Simulation summary

TiN / PBE+D3 / cell parameter a: 4.206 Å; vs measured: a = 4.23 Å
ErSi in Cmcm / r²SCAN / cell parameter a: 4.221 Å / unit-cell parameter b: 10.402 Å / lattice parameter c: 3.795 Å; vs measured: a = 4.19, b = 10.35, c = 3.78 Å (diffraction, on the paper's own axes)
orthorhombic SrPbO3 in Pnma / LAK / cell parameter a: 6.092 Å / unit-cell parameter b: 8.437 Å / lattice parameter c: 5.935 Å; vs measured: a = 5.951 Å (powder X-ray diffraction, on the paper's own axes)
KTP-type TlTiO(PO4) / HSE06 / cell parameter a: 12.985 Å / unit-cell parameter b: 6.514 Å / lattice parameter c: 10.565 Å; vs measured: a = 12.906, b = 6.468, c = 10.519 Å (293 K, diffraction, on the paper's own axes)
CaZn2 in Imma / HSE06+D3 / cell parameter a: 4.531 Å / unit-cell parameter b: 7.204 Å / lattice parameter c: 7.404 Å; vs measured: a = 4.591, b = 7.337, c = 7.667 Å (on the paper's own axes)
Th7Rh3 in P6_3mc / GGA-PBEsol / cell parameter a: 9.875 Å / lattice parameter c: 6.189 Å; vs measured: a = 10.028, c = 6.293 Å (diffraction)
A15 Mo3Ga / revPBE+D3 / cell parameter a: 4.888 Å; vs measured: a = 4.94 Å (A15)
rocksalt LaN in Fm-3m / r²SCAN / cell parameter a: 5.307 Å; vs measured: a = 5.3 Å (NaCl type)
LiZnP in F-43m / MS2 / cell parameter a: 5.685 Å; vs measured: a = 5.76 Å
Cs2HfF6 in P-3m1 / SCAN / cell parameter a: 6.341 Å / lattice parameter c: 4.956 Å; vs measured: a = 6.39, c = 5 Å (hexagonal, powder, X-ray diffraction card)
ZrIr in Pm-3m / HSEsol / cell parameter a: 3.264 Å; vs measured: a = 3.318 Å (B2)
Cu3CdTi4O12 in Im-3 / BLYP / cell parameter a: 7.527 Å; vs measured: a = 7.39 Å (diffraction)
BaV6O11 in P6_3/mmc / PBE0 / cell parameter a: 5.826 Å / lattice parameter c: 13.298 Å
1T-TiS2 in P-3m1 / r²SCAN / cell parameter a: 3.424 Å / lattice parameter c: 5.969 Å; vs measured: a = 3.4 Å (powder X-ray diffraction)
chalcopyrite AgInSe2 in I-42d / HSEsol / cell parameter a: 6.083 Å / lattice parameter c: 11.749 Å; vs measured: a = 6.102, c = 11.69 Å (chalcopyrite, 298 K)
USi3 in Pm-3m / vdW-DF-cx / cell parameter a: 4.005 Å; vs measured: a = 4.04 Å (AuCu3 type, given as U-U distance)
Ti4Ni2O in Fd-3m / r²SCAN+rVV10 / cell parameter a: 11.246 Å; vs measured: a = 11.328 Å (X-ray and neutron powder diffraction)
rutile NiF2 / PBE+D3 (remark: D3 may have made this false) / cell parameter a: 4.687 Å / lattice parameter c: 3.087 Å; vs measured: a = 4.651, c = 3.084 Å (tetragonal)
SbF3 in Ama2 / r²SCANh / cell parameter a: 7.203 Å / unit-cell parameter b: 7.435 Å / lattice parameter c: 4.899 Å; vs measured: a = 7.26, b = 7.46, c = 4.95 Å (single crystal, single-crystal diffraction, on the paper's own axes)
Tl3VS4 in I-43m / r²SCAN / cell parameter a: 7.591 Å; vs measured: a = 7.504 Å (diffraction)
T1-Mo5Si3 / AM05 / cell parameter a: 9.593 Å / lattice parameter c: 4.859 Å; vs measured: a = 9.643, c = 4.91 Å (D8m)
Gd3Ga5O12 in Ia-3d / r²SCAN / cell parameter a: 12.376 Å; vs measured: a = 12.373 Å (garnet, powder X-ray diffraction)
K2WO4 in C2/m / vdW-DF3-opt2 / cell parameter a: 12.321 Å / unit-cell parameter b: 6.054 Å / lattice parameter c: 7.508 Å / ∠(a, c): 115.63 deg; vs measured: a = 12.39, b = 6.105, c = 7.56 Å (crystal structure determination, on the paper's own axes)
Tl6SeI4 in P4/mnc / r²SCAN+D4 / cell parameter a: 9.357 Å / lattice parameter c: 9.878 Å; vs measured: a = 9.178, c = 9.675 Å (diffraction)
NbFeSb in F-43m / r²SCAN / cell parameter a: 5.924 Å; vs measured: a = 5.949 Å (polycrystal, 95.1% dense, X-ray diffraction)
C15 CaAl2 in Fd-3m / rev-vdW-DF2 / cell parameter a: 7.962 Å; vs measured: a = 8.02 Å (C15 Laves)
CsGeB3O7 in Pna2_1 / revPBE / cell parameter a: 9.817 Å / unit-cell parameter b: 10.711 Å / lattice parameter c: 7.141 Å; vs measured: a = 9.542, b = 9.823, c = 7.009 Å (293 K, diffraction, on the paper's own axes)
NaCl-type SnTe / vdW-DF3-opt2 / cell parameter a: 6.359 Å; vs measured: a = 6.313 Å (fcc, 298 K)
Hf2Au in I4/mmm / r²SCAN+rVV10 / cell parameter a: 3.215 Å / lattice parameter c: 11.638 Å; vs measured: a = 3.231, c = 11.606 Å (diffraction)
phenacite-type Li2MoO4 / BLYP / cell parameter a: 14.619 Å / lattice parameter c: 9.742 Å; vs measured: a = 14.338, c = 9.588 Å
RhSn2 in I4/mcm / GGA-PBE / cell parameter a: 6.495 Å / lattice parameter c: 5.761 Å; vs measured: a = 6.41, c = 5.65 Å (CuAl2 type (C16))
vacancy-ordered double perovskite Cs2TeBr6 in Fm-3m / RPBE / cell parameter a: 11.944 Å; vs measured: a = 10.916 Å (single crystal, 293 K, single-crystal X-ray diffraction)